Calculated properties

Calculations on orthorhombic Fe1 K1 Sb2 in Pmma with r2SCAN+rVV10 yield an E_f of -0.18 eV per atom. Calculations on cubic Cl6 Re1 in Fm-3m with r²SCAN yield a density ρ of 2.94 g/cm^3, an energy above the convex hull of competing phases of 38 meV atom⁻¹, a cohesive energy per atom of 2.89 eV per atom and a DOS at EF of 0.82 per eV per atom. Calculations on CaFe2O4-type SrIn2O4 with r²SCAN yield a net spin moment of 0.00 Bohr magnetons per atom. With r2SCAN+rVV10, we obtain for TaBO4 in I41/a a density ρ of 8.76 g/cm^3, an energy above the convex hull of competing phases of 194 meV atom⁻¹ and a cohesive energy per atom of 7.14 eV per atom. When TaBO4 (behierite, I41/amd) is measured, the density is 7.86 g/cm³. Calculations on tetragonal Be1 Li1 P1 in P4/nmm with evGW0 from PBE yield a lowest direct quasiparticle bandgap at the evGW₀ level of 2.58 eV. Calculations on CrAsO4 in Cm with r2SCAN+U (remark: the magnetic order is undecided) yield a maximum atomic magnetic moment μ_max of 2.31 Bohr magnetons, a μ0M of 0.20 T and an energy by which FM order is favored over the best competing order of -24 meV per magnetic atom. With r²SCAN, we obtain for B1 ThAs a mean atomic volume of 27.1 Å³ per atom. When it is measured, the volume is 26.62 Å³/atom (diffraction). With r²SCAN, we obtain for AgCuO2 in R-3m a net spin moment of 0.00 Bohr magnetons per atom. With GGA-PBE, we obtain for orthorhombic Br1 Cs1 I1 K1 in Pmmn a theoretical band-gap energy of 3.68 eV. Calculations on orthorhombic As1 Co2 O8 V1 in Amm2 (element: Li) with r2SCAN+U yield an average Li intercalation voltage of 4.14 V and a Li insertion capacity of 71 mAh/g. Calculations on tetragonal Cl4 Cs2 I2 Pt1 in I4/mmm with GGA-PBE yield a mean atomic volume of 36.9 Å³ per atom. With r²SCAN, we obtain for CaRh3B2 in P6/mmm a density ρ of 7.89 g/cm^3, an energy above the convex hull of competing phases of -10 meV atom⁻¹, a cohesive energy per atom of 5.82 eV per atom and a DOS at EF of 0.18 per eV per atom.